Relaxed structures from a DFT study of C on O's site in Ga2O3 (C2/m); threefold (two tetrahedral Ga neighbors) O site

They can include metastable forms, forms that only their symmetry keeps from distorting, and reference structures, such as a clean host or a free molecule. Many lattices were held, and may come from another functional.

A supercell with the defect (1 C, 36 Ga and 53 O atoms, charge -1, net moment 1 μB), relaxed in r2SCAN:
90
Lattice="0 9.1397 0 7.5287 4.5699 -5.651 -10.8849 0 -5.6579" pbc="T T T"
O -3.642 6.092 -9.931
O -3.63 9.14 -9.928
O -3.642 12.187 -9.931
Ga -2.648 4.57 -9.635
Ga -2.643 7.615 -9.642
Ga -2.643 10.664 -9.642
O -5.901 4.571 -9.098
O 0.151 6.129 -9.109
O -5.88 7.632 -9.078
O 0.178 9.141 -9.115
O -5.879 10.649 -9.077
O 0.149 12.153 -9.11
O -2.209 4.569 -7.854
O -2.213 7.621 -7.858
O -2.214 10.657 -7.858
Ga -5.448 4.57 -7.318
Ga 0.717 6.089 -7.316
Ga -5.446 7.62 -7.3
Ga 0.672 9.141 -7.337
Ga -5.446 10.66 -7.299
Ga 0.717 12.193 -7.317
O 1.696 7.658 -7.054
O 1.695 10.625 -7.054
O -4.458 3.049 -7.015
C 1.761 4.571 -7.003
O -4.458 6.092 -7.015
O -4.461 9.14 -6.985
Ga 3.647 4.57 -6.752
Ga -8.682 1.524 -6.713
Ga -2.544 3.042 -6.693
Ga -8.685 4.569 -6.724
Ga -2.544 6.097 -6.693
Ga -8.682 7.615 -6.714
Ga 3.602 7.617 -6.69
Ga -2.552 9.139 -6.687
Ga 3.602 10.662 -6.69
O -6.794 1.521 -6.008
O -0.684 3.008 -6.01
O -6.793 4.57 -6.019
O 5.486 4.57 -6.007
O -0.684 6.131 -6.009
O -6.794 7.619 -6.008
O 5.522 7.637 -5.99
O -0.664 9.14 -6.02
O 5.522 10.644 -5.99
O -8.859 3.051 -5.325
O -2.719 4.57 -5.289
O -8.859 6.089 -5.326
O -2.731 7.627 -5.288
O -8.855 9.14 -5.309
O 3.448 9.14 -5.284
O -2.732 10.653 -5.289
O 3.486 6.181 -5.25
O 3.487 12.098 -5.249
Ga -6.968 3.046 -4.611
Ga -0.804 4.57 -4.637
Ga -6.968 6.095 -4.611
Ga 5.331 6.11 -4.591
Ga -0.823 7.611 -4.618
Ga -6.982 9.141 -4.56
Ga 5.341 9.141 -4.602
Ga -0.823 10.669 -4.618
Ga 5.331 12.171 -4.591
O -5.053 3.048 -4.264
O 1.117 4.568 -4.301
O -5.053 6.092 -4.264
O 1.094 7.618 -4.285
O 1.094 10.659 -4.285
O -5.059 9.14 -4.216
Ga -4.044 1.53 -3.954
Ga 2.106 3.037 -4.012
Ga -4.045 4.57 -3.967
Ga 2.106 6.1 -4.013
Ga -4.044 7.61 -3.954
Ga 2.093 9.139 -4
O -1.145 3.059 -3.459
O -1.145 6.082 -3.46
O -1.16 9.14 -3.46
O -3.423 1.587 -2.229
O 2.561 3.043 -2.222
O -3.539 4.57 -2.201
O 2.561 6.095 -2.223
O -3.424 7.553 -2.228
O 2.558 9.139 -2.216
Ga -0.71 3.049 -1.678
Ga -0.71 6.092 -1.678
Ga -0.713 9.14 -1.678
O 0.289 1.522 -1.386
O 0.297 4.571 -1.398
O 0.289 7.62 -1.386

A supercell with the defect (1 C, 64 Ga and 95 O atoms, charge -1, net moment 1 μB), relaxed in r2SCAN:
160
Lattice="0 -12.1863 0 10.8849 0 5.6579 -2.7817 -6.0931 11.3065" pbc="T T T"
O -0.292 -10.662 1.376
O -0.279 -7.609 1.379
O -0.279 -4.577 1.379
O -0.292 -1.524 1.376
Ga 0.702 -12.186 1.672
Ga 0.706 -9.138 1.667
Ga 0.72 -6.093 1.673
Ga 0.706 -3.048 1.666
O 3.525 -10.627 2.2
O 3.556 -7.605 2.198
O 3.556 -4.581 2.198
O 3.525 -1.558 2.2
O 1.157 -12.186 3.449
O 1.153 -9.129 3.447
O 1.152 -3.056 3.447
O 1.174 -6.093 3.454
Ga 4.079 -10.664 3.998
Ga 4.032 -7.604 3.978
Ga 4.032 -4.582 3.978
Ga 4.078 -1.522 3.997
C 5.117 -12.186 4.312
O 5.051 -9.088 4.259
O 5.04 -6.093 4.27
O 5.051 -3.098 4.259
Ga 7.005 -12.188 4.548
Ga 0.823 -13.714 4.606
Ga 0.823 -10.657 4.607
Ga 6.956 -9.136 4.615
Ga 0.812 -7.613 4.616
Ga 6.953 -6.093 4.615
Ga 0.812 -4.573 4.616
Ga 6.956 -3.05 4.615
O 2.676 -13.752 5.306
O 8.835 -12.186 5.302
O 2.676 -10.62 5.306
O 8.87 -9.109 5.315
O 2.7 -7.606 5.298
O 8.858 -6.093 5.303
O 2.7 -4.58 5.297
O 8.87 -3.077 5.315
O 0.648 -12.186 6.009
O 0.632 -9.122 6.017
O 6.795 -7.597 6.018
O 0.643 -6.093 6.02
O 6.795 -4.589 6.018
O 0.632 -3.064 6.016
O 6.838 -10.568 6.06
O 6.838 -1.619 6.06
Ga 2.547 -12.186 6.675
Ga 8.679 -10.646 6.719
Ga 2.533 -9.144 6.696
Ga 8.692 -7.611 6.701
Ga 2.538 -6.093 6.703
Ga 8.692 -4.575 6.701
Ga 2.533 -3.043 6.695
Ga 8.679 -1.54 6.719
O -1.684 -13.706 7.027
O 4.462 -12.187 7.025
O -1.684 -10.667 7.027
O 4.446 -9.137 7.034
O -1.696 -7.614 7.033
O 4.449 -6.094 7.035
O -1.696 -4.573 7.033
O 4.446 -3.05 7.034
Ga -0.7 -15.236 7.323
Ga 5.46 -13.718 7.3
Ga -0.681 -12.186 7.32
Ga 5.46 -10.656 7.3
Ga -0.7 -9.137 7.324
Ga 5.449 -7.618 7.315
Ga -0.697 -6.093 7.324
Ga 5.449 -4.57 7.315
O 2.182 -13.703 7.861
O 8.334 -12.186 7.869
O 2.182 -10.67 7.861
O 8.354 -9.118 7.884
O 2.184 -7.617 7.864
O 8.333 -6.093 7.866
O 2.184 -4.569 7.864
O 8.354 -3.068 7.884
O -0.22 -15.236 9.097
O 5.907 -13.71 9.093
O -0.215 -12.186 9.097
O 5.907 -10.663 9.093
O -0.22 -9.136 9.097
O 5.912 -7.615 9.098
O -0.224 -6.093 9.1
O 5.912 -4.571 9.098
Ga 2.653 -13.709 9.634
Ga 8.801 -12.186 9.644
Ga 2.653 -10.664 9.634
Ga 2.646 -7.616 9.644
Ga 8.786 -6.093 9.643
Ga 2.646 -4.57 9.644
Ga 8.804 -9.134 9.656
Ga 8.804 -3.052 9.656
O 3.646 -15.234 9.931
O 9.792 -13.71 9.943
O 3.647 -12.187 9.934
O 9.792 -10.662 9.943
O 3.645 -9.139 9.931
O 3.643 -6.093 9.941
O 9.787 -7.606 9.951
O 9.787 -4.58 9.951
Ga -0.578 -16.757 10.265
Ga 5.558 -15.232 10.256
Ga -0.58 -13.71 10.256
Ga 5.559 -12.186 10.252
Ga -0.58 -10.662 10.256
Ga 5.558 -9.141 10.256
Ga -0.578 -7.615 10.265
Ga 5.554 -6.093 10.262
O 7.452 -15.232 10.948
O 1.317 -13.71 10.947
O 7.453 -12.186 10.946
O 1.317 -10.662 10.947
O 7.452 -9.141 10.949
O 7.446 -6.093 10.949
O 1.312 -16.759 10.954
O 1.312 -7.613 10.954
O -0.753 -15.225 11.649
O -0.753 -9.147 11.649
O 5.393 -13.709 11.663
O -0.742 -12.186 11.652
O 5.393 -10.663 11.664
O 5.389 -7.618 11.662
O -0.75 -6.093 11.662
O 5.389 -4.568 11.662
Ga 7.288 -13.707 12.35
Ga 1.152 -12.186 12.343
Ga 1.144 -15.233 12.357
Ga 7.288 -10.666 12.35
Ga 1.143 -9.14 12.357
Ga 7.277 -7.618 12.355
Ga 1.133 -6.093 12.405
Ga 7.277 -4.569 12.355
O 3.061 -15.231 12.689
O 3.063 -12.186 12.688
O 3.061 -9.14 12.689
O 3.064 -6.093 12.728
Ga 4.069 -16.747 13.001
Ga 4.062 -13.71 12.986
Ga 4.062 -10.662 12.986
Ga 4.069 -7.625 13.001
O 6.95 -15.224 13.506
O 6.933 -12.187 13.51
O 6.95 -9.149 13.506
O 6.932 -6.093 13.51
O 4.678 -16.689 14.731
O 4.678 -7.684 14.731
O 4.551 -13.697 14.757
O 4.551 -10.675 14.757
Ga 7.391 -15.232 15.291
Ga 7.398 -12.186 15.29
Ga 7.391 -9.14 15.291
Ga 7.388 -6.093 15.292
O 8.391 -16.758 15.58
O 8.399 -13.709 15.569
O 8.399 -10.664 15.569
O 8.391 -7.615 15.58

A supercell with the defect (1 C, 36 Ga and 53 O atoms, charge -1, net moment 1 μB), relaxed in HSE06:
90
Lattice="0 9.1259 0 7.529 4.563 -5.6313 -10.8985 0 -5.6559" pbc="T T T"
O -3.655 6.082 -9.92
O -3.641 9.125 -9.917
O -3.655 12.169 -9.92
Ga -2.67 4.563 -9.623
Ga -2.664 7.603 -9.63
Ga -2.664 10.648 -9.631
O -5.896 4.563 -9.081
O 0.167 6.118 -9.086
O -5.873 7.621 -9.06
O 0.19 9.127 -9.093
O -5.872 10.631 -9.059
O 0.166 12.135 -9.087
O -2.24 7.609 -7.851
O -2.24 10.642 -7.851
O -2.236 4.562 -7.846
Ga -5.451 4.563 -7.305
Ga 0.717 6.082 -7.293
Ga -5.449 7.609 -7.286
Ga 0.673 9.127 -7.318
Ga -5.448 10.643 -7.286
Ga 0.717 12.172 -7.294
O -4.469 3.044 -7.003
C 1.758 4.564 -6.97
O -4.469 6.082 -7.003
O 1.687 7.647 -7.034
O -4.471 9.126 -6.973
O 1.687 10.607 -7.034
Ga -8.695 1.522 -6.711
Ga -2.552 3.037 -6.686
Ga -8.699 4.563 -6.723
Ga 3.647 4.563 -6.745
Ga -2.552 6.088 -6.686
Ga -8.695 7.604 -6.711
Ga 3.596 7.606 -6.676
Ga -2.56 9.125 -6.681
Ga 3.596 10.646 -6.676
O -6.806 1.519 -6.013
O -0.695 3.003 -6.005
O -6.807 4.563 -6.024
O 5.478 4.564 -6.003
O -0.695 6.122 -6.004
O -6.807 7.607 -6.013
O 5.519 7.626 -5.982
O -0.673 9.126 -6.019
O 5.519 10.627 -5.982
O -8.868 3.044 -5.313
O -2.724 4.563 -5.272
O -8.869 6.081 -5.314
O -2.737 7.616 -5.274
O -8.864 9.126 -5.296
O 3.446 9.126 -5.262
O -2.737 10.636 -5.275
O 3.487 6.179 -5.224
O 3.487 12.072 -5.223
Ga -6.976 3.041 -4.606
Ga -0.81 4.563 -4.623
Ga -6.976 6.086 -4.606
Ga 5.327 6.102 -4.573
Ga -0.828 7.599 -4.607
Ga -6.99 9.126 -4.553
Ga 5.342 9.126 -4.588
Ga -0.828 10.653 -4.607
Ga 5.327 12.15 -4.573
O -5.058 3.045 -4.268
O 1.115 4.562 -4.291
O -5.059 6.081 -4.268
O 1.092 7.608 -4.28
O 1.091 10.643 -4.28
O -5.063 9.126 -4.22
Ga -4.06 1.529 -3.959
Ga 2.095 3.032 -4.009
Ga -4.06 4.563 -3.967
Ga 2.095 6.092 -4.009
Ga -4.06 7.597 -3.958
Ga 2.083 9.125 -3.995
O -1.147 9.126 -3.451
O -1.131 3.053 -3.448
O -1.131 6.073 -3.448
O -3.451 1.587 -2.237
O 2.54 3.039 -2.221
O -3.566 4.563 -2.205
O 2.541 6.087 -2.222
O -3.451 7.539 -2.237
O 2.537 9.126 -2.214
Ga -0.702 3.044 -1.671
Ga -0.703 6.083 -1.671
Ga -0.707 9.127 -1.673
O 0.286 1.519 -1.379
O 0.295 4.564 -1.39
O 0.286 7.609 -1.379

A supercell with the defect (1 C, 36 Ga and 53 O atoms, charge -1, net moment 1 μB), relaxed in PBEsol:
90
Lattice="0 9.148 0 7.5225 4.574 -5.6366 -10.8866 0 -5.6577" pbc="T T T"
O -3.649 6.097 -9.921
O -3.637 9.147 -9.917
O -3.649 12.198 -9.921
Ga -2.661 4.573 -9.624
Ga -2.654 7.621 -9.631
Ga -2.654 10.673 -9.632
O -5.914 4.575 -9.09
O 0.135 6.135 -9.092
O -5.892 7.64 -9.068
O 0.163 9.149 -9.101
O -5.892 10.658 -9.067
O 0.134 12.164 -9.093
O -2.213 7.628 -7.851
O -2.214 10.666 -7.851
O -2.209 4.573 -7.846
Ga -5.45 4.574 -7.314
Ga 0.718 6.094 -7.304
Ga -5.448 7.627 -7.293
Ga 0.67 9.149 -7.327
Ga -5.448 10.669 -7.293
Ga 0.718 12.205 -7.305
O -4.464 3.052 -7.011
C 1.76 4.575 -6.986
O -4.464 6.098 -7.011
O 1.69 7.665 -7.045
O -4.467 9.148 -6.974
O 1.69 10.635 -7.046
Ga -8.685 1.525 -6.715
Ga -2.549 3.044 -6.691
Ga -8.688 4.574 -6.727
Ga 3.644 4.574 -6.743
Ga -2.549 6.103 -6.691
Ga -8.685 7.622 -6.716
Ga 3.597 7.624 -6.683
Ga -2.556 9.147 -6.684
Ga 3.597 10.671 -6.682
O -6.797 1.521 -6.003
O -0.689 3.01 -6.005
O -6.796 4.574 -6.016
O 5.479 4.574 -5.995
O -0.689 6.136 -6.004
O -6.797 7.626 -6.003
O 5.517 7.644 -5.977
O -0.667 9.148 -6.013
O 5.517 10.652 -5.977
O -8.862 3.053 -5.327
O -2.724 4.574 -5.286
O -8.862 6.095 -5.327
O -2.737 7.635 -5.285
O -8.859 9.148 -5.309
O 3.442 9.148 -5.276
O -2.737 10.663 -5.285
O 3.482 6.187 -5.242
O 3.482 12.109 -5.242
Ga -6.971 3.049 -4.606
Ga -0.81 4.575 -4.632
Ga -6.971 6.101 -4.606
Ga 5.324 6.116 -4.577
Ga -0.828 7.618 -4.61
Ga -6.987 9.149 -4.553
Ga 5.336 9.148 -4.589
Ga -0.828 10.679 -4.61
Ga 5.324 12.181 -4.576
O -5.055 3.05 -4.262
O 1.118 4.572 -4.311
O -5.055 6.097 -4.262
O 1.09 7.625 -4.28
O 1.09 10.668 -4.28
O -5.063 9.148 -4.203
Ga 2.099 3.038 -4.008
Ga -4.051 4.574 -3.965
Ga 2.098 6.107 -4.009
Ga 2.086 9.147 -3.994
Ga -4.049 1.532 -3.95
Ga -4.049 7.616 -3.949
O -1.151 3.063 -3.457
O -1.151 6.087 -3.457
O -1.171 9.149 -3.457
O -3.411 1.59 -2.231
O 2.564 3.046 -2.221
O -3.532 4.573 -2.204
O 2.564 6.1 -2.222
O -3.412 7.557 -2.23
O 2.562 9.147 -2.213
Ga -0.708 3.051 -1.678
Ga -0.709 6.098 -1.678
Ga -0.712 9.149 -1.679
O 0.286 1.523 -1.387
O 0.296 4.575 -1.402
O 0.286 7.627 -1.387
